Ir3Co2Ti3 in P-62m, No. 189 by AM05 → density of states within about 0.2 eV of the Fermi energy 0.950 states/eV per atom
Ba2O8IBr3 in C2, No. 5 by HSE06 (remark: doubtful: it includes the strain energy of another functional's geometry) → alloy formation enthalpy from the Ccce parent compounds BaO4Br2 and BaO4I2 0.161 meV per atom
Al2NP in R3m, -1.2% biaxial strain in the (0001) plane by SCAN0 → computed minimum vertical band gap 1.126 eV
Pd4ZnSr in Cmmm, No. 65 by PBEsol → compression modulus 119 GPa
GaBNP in P3m1, -3.6% biaxial strain in the (0001) plane by PBEsol → hole conductivity effective mass (directional harmonic mean) 0.397 m₀, strain-induced change in total energy 43.76 meV per atom, mean in-plane normal stress in the tension-positive convention -17.65 GPa
Y2GeO5 in Cmc21, No. 36, -1% isotropic strain within the (001) plane by PBEsol → cell volume per atom 13.0 Å³/atom; vs experiment: unstrained Y2GeO5 (C2/c): volume = 14.09 Å³/atom (300 K, diffraction)
CuNbTiHf in P4mm, No. 99 by WC → density of states within about 0.2 eV of the Fermi energy 1.129 states/eV per atom, average electron speed at the Fermi level 3.307 10⁵ m/s
Ba2ErPO6 in Fm-3m by MACE-MPA-0 (machine-learned potential) → G_Hill 84.42 GPa, modulus of elasticity (Hill average) 208.8 GPa, elastic tensor component C11 237.0 GPa, elastic tensor component C12 79.93 GPa, elastic tensor component C44 88.59 GPa, Poisson's ratio (Hill) 0.237
Ni2Te in P63/mmc by PBEsol → computed bandgap 0.00 eV
Ga4V3Ta in Cm, No. 8 by PBEsol → Debye characteristic temperature from elastic data 283.8 K
Au4PdY in R3m, No. 160 by HSE06 → softest optical mode frequency at q = 0 (negative if unstable) 22.24 cm⁻¹
Al2NiRh in Fm-3m, No. 225 by LDA → density of states within about 0.2 eV of the Fermi energy 0.583 states/eV per atom, average electron speed at the Fermi level 5.110 10⁵ m/s
Bi2GeS in I-42d by LDA (remark: doubtful: it relaxed to a cell whose proportions differ from the given one's by over 8%) → ΔEf 0.25 eV per atom
MoWCdSrO8 in I-4, No. 82 by PBEsol → me* 0.95 m₀
Al3AgTi in P3m1, No. 156, lattice fixed to that of TiCuAl3 by r2SCAN+rVV10+SOC → density of states within about 0.2 eV of the Fermi energy 0.535 states/eV per atom
GaAl5Cu2La2 in Amm2, No. 38 by MACE-MPA-0 (machine-learned potential) → isotropic aggregate VS 3.152 km s⁻¹, Debye characteristic temperature from elastic data 385.1 K
Ca5OSe4 in I-4m2 by LDA (remark: doubtful) → hole conductivity effective mass (directional harmonic mean) 2.541 m₀
In4NAs2Bi in P3m1 by HSE06 → cell volume per atom 27.0 Å³/atom
wurtzite InSb in P63mc, -0.75% uniaxial strain along [0001] by PBEsol → softest optical mode frequency at q = 0 (negative if unstable) 27.00 cm⁻¹
L12 Ni3Ti in Pm-3m, No. 221 by MS1 → computed bandgap 0.00 eV
Al3As2Sb in I-4m2, No. 119, +2.25% isotropic strain within the (110) plane by r²SCAN → computed bandgap 1.27 eV
CIn4Cl6O in R3m, No. 160 by rVV10 → cell volume per atom 30.2 Å³/atom
Mo2ZrO8 in C2/m, No. 12 by HSE06+D3(BJ) → softest optical mode frequency at q = 0 (negative if unstable) 56.75 cm⁻¹
LuNaSb2O6 in R3, No. 146, lattice fixed to that of NaLuBi2O6 by PBEsol → computed minimum vertical band gap 1.493 eV